Compound & Symmetry & Case & Functional & Remark & Result & measured \\
\hline
MnIn12 & Im-3 & - & SevenNet-l3i5 (machine-learned potential) & - & E_f 0.04 eV atom⁻¹ & - \\
OSc6 & P-31m & - & DFT-PBEsol & - & C33 134.0 GPa; C44 39.84 GPa; Hill-averaged Poisson ratio 0.254; longitudinal acoustic velocity (polycrystalline average) 6.167 km s⁻¹; transverse sound velocity vt of the polycrystalline aggregate 3.541 km s⁻¹; Debye temperature from elastic constants 430.4 K & - \\
TaVNb2W2C6 & Amm2 & - & BEEF-vdW & - & density of states within about 0.4 eV of the Fermi energy 0.493 states/eV per atom & - \\
CdPbSe2 & C2/m & - & DFT-r2SCAN & - & bulk elastic modulus 57 GPa & - \\
Pb2SSe2Sn & P-3m1 & - & HISS & doubtful & hole eff. mass (directional harmonic avg.) 0.104 m0 & - \\
HfSe9Sn4Te & P3m1 & - & r2SCAN+rVV10 & without LO-TO splitting & ω_max(Γ) 258 1/cm & - \\
Mg2Si & P-62m & - & DFT-PBEsol & - & cell volume per atom 19.3 A^3/atom & Mg2Si (Fm-3m): volume 21.34 Å³/atom (diffraction) \\
Ga3InP3Sb & Amm2 & - & MACE-MPA-0 (machine-learned potential) & - & wavenumber of the lowest-lying optical phonon at the Brillouin zone centre (negative if imaginary) 53.87 1/cm & - \\
BaO8TiV2 & C2/m & - & DFT-HSE06 & - & calculated Eg^dir 3.924 eV & - \\
MgS2Te4Zn5 & Cm & - & GW (G₀W₀@r2SCAN) & - & calculated bandgap 2.48 eV & - \\
BaSrTe2O8 & R-3 & - & HISS+SOC & - & bulk elastic modulus 38 GPa & - \\
CsCl-type CoFe & - & - & DFT-r2SCAN & - & net magnetic moment μ 2.41 Bohr magnetons per atom & saturation moment per atom 2.35 μB (CuZn type, 0 K, ordered state) \\
CaMnSn & P4/nmm & - & DFT-r2SCAN & not the ground state & volumetric mass density 4.611 g/cm3; average distance from each atom to its closest neighbor 2.987 angstrom; cell length a 4.533 angstrom; lattice parameter c 7.492 angstrom; average distance from the Mn site to its 4 nearest neighbors 2.831 angstrom & a = 4.484, c = 7.499 Å (diffraction) \\
AlInRaTe4 & I222 & +1.2% [100] uniaxial strain & r2SCAN+rVV10 & - & E_strain 0.828 meV atom⁻¹; tension-positive uniaxial stress 0.588 GPa & - \\
La4P3Se & I4/mmm & - & DFT-HSE06 & - & calculated bandgap 0.00 eV & - \\
Tl2PtCl6 & Fm-3m & - & PET-OMAD-S (machine-learned potential) & - & cell volume per atom 25.1 A^3/atom & volume 25.79 Å³/atom (diffraction) \\